When TiNiSn (P6<sub>3</sub>/mmc, #194) is calculated with PBEsol, the cell volume per atom is 15 Å³ per atom. Experimentally, TiNiSn (F-43m) has a volume of 17.44 Å³/atom (diffraction).
When LuSc<sub>2</sub>N (R-3m, #166) is calculated with PBEsol, the elastic modulus C<sub>13</sub> is 34.65 GPa, the elastic modulus C<sub>33</sub> is 139.3 GPa, the elastic modulus C<sub>44</sub> is 20.37 GPa, the directionally averaged bare plasma frequency is 2.558 eV, the unscreened plasma energy in the basal plane is 2.549 eV and the c-axis unscreened plasma energy is 2.576 eV.
When InAl<sub>3</sub>Sb<sub>2</sub>As<sub>2</sub> (P3m1, #156) is calculated with PBEsol, the lowest optical phonon frequency at Γ (imaginary shown as negative) is 30.53 1/cm, the Tr(κ<sub>L</sub>)/3 at 300 K is 10.08 W/m·K, the lattice thermal conductivity perpendicular to the c axis at 300 K is 12.66 W/m·K, the c-axis lattice thermal conductivity at 300 K is 4.931 W/m·K and the directionally averaged lattice thermal conductivity at 300 K without isotope scattering is 10.12 W/m·K.
When Mg3Zn3S2Se2Te2 (C2) is calculated with r2SCAN (remark: doubtful), the directionally averaged hole effective mass (harmonic mean) is 0.435 mₑ.
When KAgC2 (P4/mmm) is calculated with r2SCAN, the largest normal-mode wavenumber at the simulation cell's Brillouin-zone center is 2014 1/cm.
We ran PBEsol on Ge2STe (Cm) (+1% biaxial strain in the (001) plane) and found that its cell volume per atom is 23 Å³ per atom.
We ran PET-OMat-S (machine-learned potential) on TiMnSn2O8 (Immm) and found that its cell volume per atom is 11 Å³ per atom.
When TaNb<sub>5</sub>Cd<sub>3</sub>Ag (Amm2, #38) is calculated with LDA, the density of states N(E) averaged over approximately E<sub>F</sub> ± 0.4 eV is 0.664 states/eV per atom.
We ran LDA on NaFeO3 (R-3c) (remark: not the ground state; doubtful: it includes the strain energy of another functional's geometry) and found that its formation energy per atom is -1.5 eV per atom.
When La<sub>2</sub>Ir<sub>3</sub>Ga (R-3m, #166) is calculated with PET-OMat-S (machine-learned potential) (remark: without LO-TO splitting), the highest phonon wavenumber at q = 0 (without LO–TO splitting) is 230 1/cm.
When TaVTi<sub>4</sub>Ga<sub>2</sub> (I4/mmm, #139) is calculated with PBEsol, the elastic modulus C<sub>13</sub> is 130.0 GPa, the elastic modulus C<sub>33</sub> is 158.0 GPa, the elastic modulus C<sub>44</sub> is 95.79 GPa, the maximum site-projected spin moment is 0.832 μ_B, the Poisson's ratio ν<sub>H</sub> in the Hill approximation is 0.345 and the polycrystalline longitudinal elastic wave velocity v<sub>l</sub> is 5.202 km/s.
We ran r2SCAN on Pb<sub>4</sub>CGe<sub>3</sub> (P3m1, #156) (remark: without LO-TO splitting) and found that its highest phonon wavenumber at q = 0 (without LO–TO splitting) is 446 1/cm.